Computed values

Formula  Symmetry  Case  Theory  Remark  Result  measured
AgCuSn2  Pmm2  -  r2SCAN  -  mean density of states in a window of roughly ±0.2 eV centred on E_F 0.344 states/eV per atom; orientationally averaged unscreened plasma frequency 7.364 eV; mean ρ_0 × λ over crystal directions 11.04 10⁻¹⁶ Ω m²  -
B2 MgAg  -  biaxially strained by +3% in the (001) plane  PBE+D3(BJ)  -  mean density of states in a window of roughly ±0.2 eV centred on E_F 0.281 states/eV per atom; Fermi-surface average of v_F 12.65 10⁵ m/s; orientationally averaged unscreened plasma frequency 8.517 eV; basal-plane Drude plasma energy ħω_p 8.536 eV; Drude plasma frequency for light polarized along c 8.479 eV; mean ρ_0 × λ over crystal directions 9.067 10⁻¹⁶ Ω m²  -
Ti2CuAl  P4/mmm  -  PBEsol  -  mean density of states in a window of roughly ±0.2 eV centred on E_F 0.870 states/eV per atom; isotropic shear modulus μ (Hill approximation) 64.15 GPa; Hill-averaged Young's modulus 165.4 GPa; elastic stiffness constant C11 182.2 GPa; elastic stiffness constant C12 94.25 GPa; elastic stiffness constant C13 110.5 GPa  -
YGa2  P6/mmm  -2.25% biaxial strain in (11-20), no Poisson relaxation  optB86b-vdW  doubtful: the average over energy may be far from the value at the Fermi level itself, and can even change the other way  mean density of states in a window of roughly ±0.2 eV centred on E_F 0.412 states/eV per atom  -
IrAgCu2  P3m1  -  PBEsol  -  mean density of states in a window of roughly ±0.2 eV centred on E_F 0.656 states/eV per atom; Fermi-surface average of v_F 4.907 10⁵ m/s; isotropic shear modulus μ (Hill approximation) 67.01 GPa; Hill-averaged Young's modulus 180.4 GPa; elastic stiffness constant C11 335.2 GPa; elastic stiffness constant C12 173.8 GPa  -
MgLi2In  Fm-3m  -  r2SCAN  -  mean density of states in a window of roughly ±0.2 eV centred on E_F 0.281 states/eV per atom; Fermi-surface average of v_F 10.69 10⁵ m/s  -
LaZn  Pm-3m  -  r2SCAN  -  mean density of states in a window of roughly ±0.2 eV centred on E_F 0.944 states/eV per atom; Fermi-surface average of v_F 4.519 10⁵ m/s; orientationally averaged unscreened plasma frequency 5.101 eV; mean ρ_0 × λ over crystal directions 11.18 10⁻¹⁶ Ω m²  -
Li3Au  Fm-3m  uniaxial strain ∥ [001]: +3%  PBEsol  -  mean density of states in a window of roughly ±0.2 eV centred on E_F 0.326 states/eV per atom; Fermi-surface average of v_F 7.355 10⁵ m/s; orientationally averaged unscreened plasma frequency 5.978 eV; basal-plane Drude plasma energy ħω_p 5.951 eV; Drude plasma frequency for light polarized along c 6.032 eV; E_strained − E_unstrained 0.321 meV/atom  -
Ag2CuAl  P3m1  -  revPBE  -  mean density of states in a window of roughly ±0.2 eV centred on E_F 0.271 states/eV per atom; Fermi-surface average of v_F 8.846 10⁵ m/s  -
face-centered cubic Al  -  uniaxial strain ∥ [110]: +1%  revPBE  -  mean density of states in a window of roughly ±0.2 eV centred on E_F 0.388 states/eV per atom; Fermi-surface average of v_F 14.92 10⁵ m/s; orientationally averaged unscreened plasma frequency 12.44 eV; mean ρ_0 × λ over crystal directions 5.031 10⁻¹⁶ Ω m²; E_strained − E_unstrained 0.873 meV/atom; uniaxial normal stress (compression negative) 1.347 GPa  unstrained Al (Fm-3m): plasma energy 12.5 eV (298 K, intraband Drude strength, optical), product of resistivity and mean free path 7.6 10⁻¹⁶ Ω m² (single crystal, by Fuchs' model, residual resistivity against thickness)
NaCl-type InTe  -  P = 8 GPa  PW91  -  mean density of states in a window of roughly ±0.2 eV centred on E_F 0.408 states/eV per atom; Fermi-surface average of v_F 11.16 10⁵ m/s  -
ScAg2Mg  Fm-3m  fixed ScAg2Al cell  LDA  -  mean density of states in a window of roughly ±0.2 eV centred on E_F 0.603 states/eV per atom; Fermi-surface average of v_F 5.487 10⁵ m/s  -
B2 PdCu  Pm-3m  -1% uniaxial strain along [110]  PBEsol  doubtful  mean density of states in a window of roughly ±0.2 eV centred on E_F 0.718 states/eV per atom  -
rock-salt CdTe  Fm-3m  -  r2SCAN  -  mean density of states in a window of roughly ±0.2 eV centred on E_F 0.420 states/eV per atom; Fermi-surface average of v_F 5.010 10⁵ m/s; energy difference ΔE with respect to the zincblende phase 171.8 meV/atom  -
In  I4/mmm  +3% axial strain along [100] at fixed cross-section  r2SCAN  -  mean density of states in a window of roughly ±0.2 eV centred on E_F 0.434 states/eV per atom; Fermi-surface average of v_F 15.32 10⁵ m/s; uniaxial normal stress (compression negative) 1.239 GPa  -
diamond-cubic Ge  Fd-3m  -  LDA  doubtful  mean density of states in a window of roughly ±0.2 eV centred on E_F 0.024 states/eV per atom  -
InAlNSb  R3m  -  r2SCAN  -  mean density of states in a window of roughly ±0.2 eV centred on E_F 0.167 states/eV per atom  -
CsCl-type ScAg  -  +3% axial strain along [001] at fixed cross-section  r2SCAN  -  mean density of states in a window of roughly ±0.2 eV centred on E_F 0.734 states/eV per atom; Fermi-surface average of v_F 5.083 10⁵ m/s; orientationally averaged unscreened plasma frequency 5.252 eV; basal-plane Drude plasma energy ħω_p 5.200 eV; Drude plasma frequency for light polarized along c 5.355 eV; mean ρ_0 × λ over crystal directions 10.25 10⁻¹⁶ Ω m²  -
ordered W0.5Mo0.5N  Pmm2  -  r2SCAN  -  mean density of states in a window of roughly ±0.2 eV centred on E_F 0.507 states/eV per atom; Fermi-surface average of v_F 5.588 10⁵ m/s  -
face-centered cubic Ir  -  -  r2SCAN  -  mean density of states in a window of roughly ±0.2 eV centred on E_F 0.877 states/eV per atom; Fermi-surface average of v_F 8.174 10⁵ m/s; isotropic shear modulus μ (Hill approximation) 239.4 GPa; Hill-averaged Young's modulus 593.2 GPa; elastic stiffness constant C11 635.4 GPa; elastic stiffness constant C12 250.4 GPa  shear modulus 210 GPa (fcc), Young's modulus 528 GPa (fcc), C11 580 GPa (fcc, 298 K), C12 242 GPa (single crystal, 300 K)
LiCo2Ge  Fm-3m  -  LDA (VWN)  -  mean density of states in a window of roughly ±0.2 eV centred on E_F 0.650 states/eV per atom; Fermi-surface average of v_F 3.488 10⁵ m/s  -
cubic ReO3  Pm-3m  -  PBE  doubtful  mean density of states in a window of roughly ±0.2 eV centred on E_F 0.218 states/eV per atom  -
Cu  Fm-3m  -  PBE  -  mean density of states in a window of roughly ±0.2 eV centred on E_F 0.304 states/eV per atom; Fermi-surface average of v_F 10.91 10⁵ m/s; orientationally averaged unscreened plasma frequency 8.935 eV; mean ρ_0 × λ over crystal directions 6.769 10⁻¹⁶ Ω m²  plasma energy 8.9 eV
Au5Ag  R32  -  r2SCAN  -  mean density of states in a window of roughly ±0.2 eV centred on E_F 0.281 states/eV per atom; orientationally averaged unscreened plasma frequency 8.159 eV; basal-plane Drude plasma energy ħω_p 8.289 eV; Drude plasma frequency for light polarized along c 7.894 eV; mean ρ_0 × λ over crystal directions 9.556 10⁻¹⁶ Ω m²; ρλ figure of merit for basal-plane transport 9.230 10⁻¹⁶ Ω m²  -